monoclinic Ba1 Zn2 (C2/c) | DFT-HSE06 | calculated bandgap energy: 0.0 eV
orthorhombic B4 Mn1 V2 (Immm) | r²SCAN+rVV10 | calculated bandgap energy: 0.0 eV
hexagonal F3 Y1 (P63/mmc) | LC-ωPBE | calculated bandgap energy: 15.8 eV
rhombohedral perovskite LaAlO3 | TPSS | calculated bandgap energy: 4.1 eV; vs expt.: band gap = 5.6 eV (single crystal, optical measurement)
monoclinic Nb1 Se3 (P21/m) | HSE06+D3(BJ) | calculated bandgap energy: 0.0 eV
triclinic Au2 Hg2 Y2 Zn1 (P-1), P-1 chemical order, 25% hetero-pairs | DFT-HSE06 | calculated bandgap energy: 0.0 eV
hexagonal Ga2 Se1 Te1 (P-6m2) | HSE06+D3 | calculated bandgap energy: 1.0 eV; vs expt.: GaTe0.5Se0.5 (alloy, monoclinic, C2/m): band gap = 1.8 eV (nanostructure, photoluminescence)
rhombohedral Bi2 Ca1 Ge1 O6 (R3) | DFT-PBEsol | calculated bandgap energy: 3.0 eV
HgMgSeTe (R3m) | HSEsol | calculated bandgap energy: 0.6 eV
monoclinic Ge1 In1 S3 (C2/m), 0.5 GPa | evGW0@r²SCAN | calculated bandgap energy: 2.0 eV
InAlPSb (Pmmm) | mBEEF | calculated bandgap energy: 0.0 eV
tetragonal Al1 Ga2 N4 Y1 (I-4) | DD-RSH-CAM | calculated bandgap energy: 3.5 eV
Sc2InGaN4 (Ima2), at 7.5 GPa | DFT-r2SCAN | calculated bandgap energy: 2.4 eV
tetragonal Ge2 Mo1 Zr2 (P4/mbm) | DFT-HSE06 | calculated bandgap energy: 0.0 eV
trigonal Au1 Pt1 Sb2 (P-3m1), in the PtAuBi2 lattice | WC | calculated bandgap energy: 0.0 eV
PS3F (Pc) | HSE06+D3 | calculated bandgap energy: 3.4 eV